| Compound | Space group | Case | Functional | Remark | Result | expt. |
|---|---|---|---|---|---|---|
| carbon interstitial (C_i) in the vicinity of the SiO2–4H-SiC(1-100) interface | - | 0.1 Å into the amorphous SiO2 from interface 1, bonded to 1 C + 1 O + 1 Si at charge +2, bonded to 1 C + 3 Si at charge -2, Fermi level at the VBM of 4H-SiC, against graphite | HISS | one site in one model; not checked against measurements | ΔH_f (q = +2) 1.18 eV; ΔH_f (q = +1) 2.38 eV; ΔH_f (q = -1) 6.79 eV; ΔH_f (q = -2) 10.71 eV | - |
| hydrogenated amorphous silicon carbonitride (a-SiCN:H, 39 at.% H, Si36N22C28H54 cell) | - | reaction Si-C + H2S → Si-SH + H-C of one molecule with one Si-C bond, at one 1.85 Å bond picked as typical, with the attacked Si bonded to 1 H, 1 N and 2 C, and the leaving C to 1 H and 3 Si at angles of 106°, 110° and 116° to the bond, in the product | r2SCAN+rVV10 | the glass is a bond-switching model | Si–C distance for the scissile bond (attacked to departing atom) 2.83 Å; distance from the molecule-derived S to the attacked Si site 2.15 Å; interatomic distance between the reacting molecule's S and the migrating H 4.12 Å; distance d(C–H) between the leaving and transferred atoms 1.08 Å | - |
| gas-phase dissociation BCl2(StBu)⁺ → BCl2 + StBu⁺ (rearranged) | - | - | ωB97M-V//ωB97X-D3(BJ) | not checked against measurements | D(0 K) 1.66 eV | - |
| gas-phase dissociative ionization e⁻ + n-C6H14 → CH3CHCH2CH2CH2CH3 + H⁺ + 2 e⁻ | - | parent molecule: hexane | ωB97M-V//ωB97X-D3(BJ) | - | 0 K thermochemical limit for the reaction 17.61 eV | - |
| an isolated pair of neutral Al and Ba atoms | - | lowest electronic state found | scalar-relativistic r2SCAN | - | energy spacing of the two most stable electronic configurations identified at an interatomic distance of 1.4 Å 0.66 eV; energy spacing of the two most stable electronic configurations identified at an interatomic distance of 1.5 Å 0.91 eV; energy spacing of the two most stable electronic configurations identified at an interatomic distance of 1.6 Å 0.98 eV; energy spacing of the two most stable electronic configurations identified at an interatomic distance of 1.8 Å 0.81 eV; energy spacing of the two most stable electronic configurations identified at an interatomic distance of 2 Å 0.53 eV; energy spacing of the two most stable electronic configurations identified at an interatomic distance of 2.2 Å 0.21 eV | - |
| adsorbed RuH2(PF3)4 on Ru(0001) with preadsorbed CO at 5.7 per nm² | - | 1.59 nm² cell | RPBE//rev-vdW-DF2 | the same calculation in rev-vdW-DF2 missed its lab check on clean surfaces; it may split as it lands | energy of adsorption (negative = exothermic) 1.91 eV | - |
| NiAl | Pm-3m | (320) surface, unreconstructed, vicinal to (110), second lowest-energy edge termination in PBEsol at midway chemical potentials, whose least coordinated atom is Ni with 8 neighbours, with 0.5 fewer Al atoms per period than the crystal and its terraces would have | r2SCAN+rVV10 on rescaled PBEsol geometries | not checked against measurements | E_vac − E_F 4.7 eV | NiAl (CsCl structure (B2), Pm-3m): work function 4.81 eV ((110) face, photoemission low-energy cutoff) |
| SiGe (F-43m) with In on 3.12% of the Ge sites (7.3×10²⁰ cm⁻³) | - | ordered alloy, periodic array of neutral dopants, at the undoped r2SCAN lattice, no spin-orbit coupling | LAK on r2SCAN geometries | not checked against measurements | Fermi level depth below the valence band maximum (undoped host, rigid-band approximation, same hole concentration) 0.289 eV; rigid-band DOS at E_F of the host at the same p-type carrier concentration 4.1e+21 per eV per cm³ | - |